Calculated properties

lithium silver chloride (LiAgCl2) (P4/mmm)
functional: r2SCAN
volume: 19.9 Å³/atom

SrRhSi (P4/nmm)
functional: r2SCAN
phonon-limited resistivity at 300 K: 20.1 μΩ cm

NiZn (I41/amd)
functional: r2SCAN
resistivity at 300 K of a square wire 8 nm wide in r2SCAN: 13.6 μΩ cm

Li-Pb compound LiPb2 (I41/amd)
functional: r2SCAN
density: 8.77 g/cm³
energy above competing phases: 32 meV/atom
cohesive energy: 2.59 eV/atom
states at Fermi level: 0.45 per eV per atom

potassium lithium sulfide (KLiS) (P4/nmm)
functional: AMSET (r²SCAN's bands fitted to HSE06's, with spin-orbit coupling)
Seebeck coefficient with 10¹⁹ holes per cm³ at 300 K by AMSET: 409 μV/K
conductivity with 10¹⁹ holes per cm³ at 300 K by AMSET: 8 S/cm
mobility of holes at 300 K by AMSET along the second-best axis: 6 cm²/(V s)
rate at which polar phonons scatter holes in the pure crystal at 300 K: 249.3 per ps
share of polar phonons in the pure crystal's scattering of holes at 300 K: 97 %

sodium tin tungsten oxide (Na4SnW3O12) (Cc)
functional: r²SCAN+rVV10
formation energy: -2.20 eV/atom

Lu-Au compound LuAu2 (I4/mmm)
functional: a learned potential, harmonic, on a structure that the potential relaxed and DFT didn't
lowest optical phonon at Γ (negative if imaginary) by a learned potential: 90 cm⁻¹
highest phonon at Γ without the LO shift by a learned potential: 139 cm⁻¹
lowest phonon among the waves that double the cell (negative if imaginary) by a learned potential: 38 cm⁻¹
most imaginary phonon (negative, or 0 if there is none) by a learned potential: 0 cm⁻¹
top of the phonon spectrum by a learned potential: 154 cm⁻¹
mean phonon frequency by a learned potential: 95 cm⁻¹

calcium tin sulfide (CaSnS2) (R-3m)
functional: vdW-DF3-opt2
density: 3.87 g/cm³

sodium hafnium molybdenum oxide (Na8HfMo6O24) (P21/c)
functional: r2SCAN
remark: without LO-TO splitting
highest zone-center phonon frequency: 962 cm-1

lithium mercury tantalum oxide (LiHgTa2O6) (R-3)
functional: r²SCAN+rVV10
volume: 14.5 Å³/atom

strontium indium rhodium oxide (Sr3InRhO6) (R-3c)
functional: r²SCAN+rVV10 with independent particles and HSE06's gap, where absorption reaches 1 per μm
remark: by direct transitions alone, 0.66 eV above the indirect gap
photon energy at which absorption reaches 1 per μm: 4.02 eV

AgCuSb2S4 (Pmn21)
functional: HSE06
band gap by HSE06: 1.70 eV

Rh3Pd3AsTe2 (P-62m)
functional: PBE
volume: 16.9 Å³/atom

Na3PO2S2 (Cmc21), gap: G0W0
functional: the Bethe-Salpeter equation (on r²SCAN's bands)
binding energy of the lowest singlet exciton by the Bethe-Salpeter equation: 1.335 eV
height of the first bright exciton above the lowest singlet: 63 meV
separation of the lowest singlet from the first that isn't dark: 63 meV
total oscillator strength of the first bright exciton: 0.22 per nm³
best-polarised oscillator strength of the first bright exciton: 0.7 per nm³
height of the lowest singlet exciton above the lowest triplet: 525.3 meV

jacutingaite-type HgPd2Se3
functional: r²SCAN, from the optical spectrum
plasma energy of the free electrons: 1.98 eV

Ce2SbON (P42/mmc), temperature: 300
functional: Boltzmann equation in r²SCAN
mean lattice thermal conductivity at 300 K by the Boltzmann equation in r2SCAN: 7.75 W/(m K)

CsAcZr2O6 (Pmma)
functional: r2SCAN
density: 7.14 g/cm³
cohesive energy: 6.72 eV/atom

c-Na3PS4
functional: r2SCAN
volume: 21.2 Å³/atom
measured: Na3PS4 (P-421c): volume = 21.44 Å³/atom (300 K, diffraction)

rubidium sodium tantalum oxide (RbNaTa2O6) (C2/m)
functional: r2SCAN
density: 6.21 g/cm³
energy above competing phases: 49 meV/atom
cohesive energy: 6.31 eV/atom

lithium magnesium platinum germanide (Li3MgPt2Ge2) (R3m)
functional: r2SCAN
density: 8.46 g/cm³
energy above competing phases: 0 meV/atom
cohesive energy: 3.85 eV/atom
states at Fermi level: 0.31 per eV per atom

ScAgHg2 (Fm-3m)
functional: PBEsol
volume: 19.2 Å³/atom

iron molybdenum sulfide (FeMo2S4) (C2/c)
functional: r²SCANh
band gap by r2SCANh: 1.03 eV
excess of the least direct gap over the band gap by r2SCANh: 0.03 eV

calcium magnesium gallium nitride (CaMg2GaN3) (R3m)
functional: r2SCAN
calculated least direct gap: 1.52 eV

La5Ge3C (P63/mcm)
functional: r²SCAN+rVV10
formation energy: -0.74 eV/atom